DFT results

With r2SCAN, we obtain for PaReAl2 (space group P2_1/m, monoclinic) a ΔH_f of -0.35 eV atom⁻¹.
Calculations on Ba2AuZn4Ge3 (space group P-4m2, tetragonal) with r2SCAN yield a ΔH_f of -0.45 eV atom⁻¹.
With r²SCAN+rVV10, we obtain for Na3InPa2Te6 (space group C2/m, monoclinic) a ΔH_f of -0.98 eV atom⁻¹.
Calculations on Fr2Rb3IO6 (space group C2/m, monoclinic) with r2SCAN yield a ΔH_f of -1.26 eV atom⁻¹.
With r2SCAN, we obtain for Sc5Si3 (space group I4/mcm, tetragonal) a ΔH_f of -0.76 eV atom⁻¹. When Sc5Si3 (P63/mcm) is measured, the formation enthalpy is -719.1 kJ/mol (solute-solvent drop calorimetry at 1473 K).
With r2SCAN, we obtain for HfPdSi (space group Pnma, orthorhombic) a ΔH_f of -0.98 eV atom⁻¹.
Calculations on AgAl11O17 (space group Ama2, orthorhombic) with r2SCAN yield a ΔH_f of -3.11 eV atom⁻¹.
Calculations on Hf2ZrCo2 (space group P4/mbm, tetragonal) with r2SCAN yield a ΔH_f of -0.15 eV atom⁻¹.
With r2SCAN, we obtain for PdTi3Se6 (space group R-3, rhombohedral) a ΔH_f of -1.17 eV atom⁻¹.
Calculations on Ba2PuAmO6 (space group Fm-3m) with r2SCAN yield a ΔH_f of -3.17 eV atom⁻¹.
With r2SCAN, we obtain for ScCoAsH (space group P4/nmm, tetragonal) a ΔH_f of -0.71 eV atom⁻¹.
With r²SCAN+U+rVV10, we obtain for Ni2RhI6 (space group C2/m, monoclinic) a ΔH_f of -0.24 eV atom⁻¹.
With r2SCAN, we obtain for TiRuRh2 (space group P4/mmm, tetragonal) a ΔH_f of -0.51 eV atom⁻¹.
Calculations on RbSr2F6 (space group Fmmm, orthorhombic) with r2SCAN yield a ΔH_f of -3.42 eV atom⁻¹.
With r²SCAN+U, we obtain for MgMn2Sb4O12 (space group P1, triclinic) a ΔH_f of -1.79 eV atom⁻¹.
With r2SCAN, we obtain for Hf3Ta3FeGa2 (space group P-62m, hexagonal) a ΔH_f of -0.29 eV atom⁻¹.
Calculations on Ce4PuS10 (space group I4/m, tetragonal) with r2SCAN yield a ΔH_f of -1.98 eV atom⁻¹.
Calculations on C10H14Br2Ru (space group P-1, triclinic) with r²SCAN+rVV10 yield a ΔH_f of -0.15 eV atom⁻¹.
With r²SCAN+rVV10, we obtain for KMg4Bi3 (space group P4/mmm) a ΔH_f of -0.45 eV atom⁻¹.
With r²SCAN+U+rVV10, we obtain for CoC4O4·4H2O (space group C2/c, monoclinic) a ΔH_f of -0.93 eV atom⁻¹.
Calculations on Tl3MnO6 (space group R-3) with r2SCAN yield a ΔH_f of -1.09 eV atom⁻¹.
Calculations on indium monosulfide (InS) (space group P-6m2, hexagonal) with r²SCAN+rVV10 yield a ΔH_f of -0.69 eV atom⁻¹. Measurements on InS (Pnnm) find a formation enthalpy of -33.6 kcal/mol (298 K, combustion calorimetry).
With r2SCAN, we obtain for Cu3Ag (space group C2/m, monoclinic) a ΔH_f of 0.11 eV atom⁻¹.
With r²SCAN+U, we obtain for Cs2Cu2IrO6 (space group R-3m) a ΔH_f of -1.05 eV atom⁻¹.
Calculations on LaCeMn2Sb2O2 (space group P4mm, tetragonal) with r2SCAN yield a ΔH_f of -1.99 eV atom⁻¹.
Calculations on La2ZrIr3Ge4 (space group P-4m2, tetragonal) with r2SCAN yield a ΔH_f of -0.85 eV atom⁻¹.
Calculations on K2Y2ZrSe6 (space group C2/m) with r²SCAN+rVV10 yield a ΔH_f of -1.91 eV atom⁻¹.
Calculations on YMg14Ga (space group Amm2, orthorhombic) with r2SCAN yield a ΔH_f of -0.04 eV atom⁻¹.
Calculations on Sc8CS4 (space group R-3m) with r2SCAN yield a ΔH_f of -1.45 eV atom⁻¹.
With r2SCAN, we obtain for Ca2PdInO6 (space group P2_1/c, monoclinic) a ΔH_f of -1.88 eV atom⁻¹.
Calculations on Cs4PuF10 (space group I4/m, tetragonal) with r2SCAN yield a ΔH_f of -3.01 eV atom⁻¹.
Calculations on AgCo2GaF8 (space group C2/m, monoclinic) with r²SCAN+U yield a ΔH_f of -2.29 eV atom⁻¹.